Calculated properties

* MnNiSe₂ (P4̄m2, no. 115): rev-vdW-DF2 average volume per atom 18.3 Å³/atom
* Er2BiSe (R-3m): r2SCAN (remark: doubtful: the cells may be in different spin or electronic states, so their differences needn't come from the stated change) average volume per atom 28.1 Å³/atom
* Ta₂RhAuCo₂Cd₂ (P4̄m2, no. 115), 1 + 1 superlattice: PBEsol average volume per atom 15.2 Å³/atom
* PtPdGe (P4/nmm, no. 129): PBEsol average volume per atom 15.6 Å³/atom
* NaCl-type strontium oxide: MACE-MPA-0+D3(BJ) (machine-learned potential) average volume per atom 17.1 Å³/atom; vs observed: volume = 17.19 Å³/atom (298 K, diffraction)
* Rb₂Pt₃S₄ (Fmmm, no. 69): r2SCAN average volume per atom 25.4 Å³/atom; vs observed: volume = 25.59 Å³/atom (diffraction)
* Pd₄CoNi (P4/nmm, no. 129): PBEsol average volume per atom 13.3 Å³/atom
* Co₂NiPdSi₄ (P1, no. 1), 2 + 2 superlattice: r2SCAN average volume per atom 11.5 Å³/atom
* InGaPSb (P2221): PBEsol average volume per atom 26.8 Å³/atom
* Mg2Zn2SSe3 (Fmm2), 1 + 1 superlattice: PBEsol average volume per atom 23.3 Å³/atom
* AuCuAgS₂ (P4/mmm, no. 123), 1 + 1 superlattice: PBEsol average volume per atom 18.1 Å³/atom
* Ta2GaC (R3m): r2SCAN average volume per atom 14.2 Å³/atom
* SrPb₂ (P3̄m1, no. 164): vdW-DF2 average volume per atom 39.1 Å³/atom
* Ta₂Co₃Ru (R3̄m, no. 166): PBEsol average volume per atom 12.9 Å³/atom
* InAl₂NP₂ (P3m1, no. 156): revTPSS average volume per atom 18.8 Å³/atom
* Co₂Cu (I4/mmm, no. 139): EAM (force field) average volume per atom 11.4 Å³/atom
* TaTi (P4/nmm, no. 129), 2 + 2 superlattice: MS-B86bl average volume per atom 17.5 Å³/atom
* Pt3Cu2 (R-3m): PBEsol average volume per atom 13.8 Å³/atom
* MgCdTe₂ (Pmmm, no. 47), 3 + 3 superlattice: MACE-MPA-0 (machine-learned potential) average volume per atom 28.0 Å³/atom
* HfPdRuCu (P4/mmm), 2 + 2 superlattice: PBEsol average volume per atom 14.7 Å³/atom
* BaMgSbH (P4/nmm, no. 129): PET-OMat-S (machine-learned potential) average volume per atom 26.0 Å³/atom
* RhSiS (P2₁/c, no. 14): PBEsol average volume per atom 15.2 Å³/atom
* TiRhNi₄ (F4̄3m, no. 216): r2SCAN average volume per atom 11.8 Å³/atom
* Hf₂ZrTiN₂ (Pm, no. 6), 1 + 1 superlattice: HSE06 average volume per atom 14.9 Å³/atom